Q: What does PBEsol give for O3 Sr1 Ti1 (P4mm)?
A: The volume is 11.8 Å³/atom.
In experiments on O3 Sr1 Ti1 (Pm-3m), the volume is 11.85 Å³/atom (diffraction).

Task: estimate the PET-OMat-S+D3(BJ) (machine-learned potential) result for Pb2AlTaO6 (P4/mmm).
Answer: volume 12.3 Å³/atom

Task: estimate the SevenNet-l3i5 (machine-learned potential) result for Hf2ZrTiO8 (Pmm2).
Answer: volume 11.1 Å³/atom

Q: What does PBE give for ZrTaSi2 (Pmmm) (at 8 GPa)?
A: The volume is 16.1 Å³/atom.

Q: What does MACE-MPA-0+D3(BJ) (machine-learned potential) give for NaScHf2O6 (Amm2)?
A: The volume is 13.6 Å³/atom.

Task: estimate the PBE result for Ba2 O7 Ta2 (Fd3̄m).
Answer: volume 15.0 Å³/atom

Task: estimate the PBE result for SiGe (Imm2) (-2% biaxial strain in the (001) plane).
Answer: volume 21.4 Å³/atom

Task: estimate the PBE result for stishovite (SiO₂).
Answer: volume 8.1 Å³/atom
Experiment gives SiO2 (P42/mnm) a volume of 7.76 Å³/atom (diffraction).

Task: estimate the PBE result for Ge5 Si11 (Pm).
Answer: volume 21.3 Å³/atom

Q: What does PBEsol give for CdHg2Te3 (Imm2) (-2.4% biaxial strain in the (001) plane)?
A: The volume is 33.9 Å³/atom.

Q: What does PBEsol give for Al2ZnSnO6 (P-6m2)?
A: The volume is 11.1 Å³/atom.

Q: What does PBE+U give for F1 Gd1 O3 Te1 (P1̄)?
A: The volume is 18.4 Å³/atom.

Q: What does PBEsol give for In1 N2 Sc1 (P4/mmm) (-3% uniaxial deformation along [110])?
A: The volume is 11.8 Å³/atom.

Task: estimate the r2SCAN result for Hf2 O10 Sn3 (Cmmm).
Answer: volume 12.3 Å³/atom

Q: What does PBE give for cubic perovskite SrTaO3 (Pm-3m)?
A: The volume is 13.4 Å³/atom.

Q: What does SevenNet-0 (machine-learned potential) give for Hf1 Re2 Si2 Zr1 (Pm)?
A: The volume is 16.1 Å³/atom.

Q: What does PBEsol give for S1 Sn1 (Pnma)?
A: The volume is 23.5 Å³/atom.
When it is measured, the volume is 24.31 Å³/atom (diffraction).

Q: What does Stillinger-Weber (force field) give for S3 Se1 Te1 Zn5 (Imm2) ((001) in-plane biaxial strain of -0.5%)?
A: The volume is 22.2 Å³/atom.

Q: What does vdW-DF-C09 give for Al1 Br1 P1 Rb1 (Cc) ((100) in-plane biaxial strain of +1%)?
A: The volume is 30.0 Å³/atom.

Task: estimate the r2SCAN result for Fe (Fm3̄m) (remark: doubtful).
Answer: volume 12.1 Å³/atom
Experiment gives Fe (Fm-3m) a volume of 11.58 Å³/atom (diffraction).

Q: What does PBEsol give for arsenopyrite-type CoSb₂ (+1.2% uniaxial deformation along [100])?
A: The volume is 19.6 Å³/atom.

Task: estimate the LDA result for 3R-InSe.
Answer: volume 27.6 Å³/atom

Task: estimate the Stillinger-Weber (force field) result for Cd3ZnSeTe3 (R3m) (at 0.5 GPa).
Answer: volume 30.6 Å³/atom

Task: estimate the PBEsol result for beta-MoB (Cmcm).
Answer: volume 10.2 Å³/atom
Experiment gives MoB (I41/amd) a volume of 10.23 Å³/atom (diffraction).